Calculated properties

Sc₂MnAg (P4/mmm) by TM -> net spin moment 0.3 μB/atom
BaCuPTe₄ (I4̄) by r2SCAN0 -> atomic volume 37 Å³/atom
1T-tin diselenide by GW (G₀W₀@PBE) -> calculated minimum vertical band gap 1.773 eV [observed: smallest direct gap 1.62 eV (optical measurement)]
YHfNi₂ (P4/mmm) by MACE-MPA-0 (machine-learned potential) -> E_f -0.4 eV atom⁻¹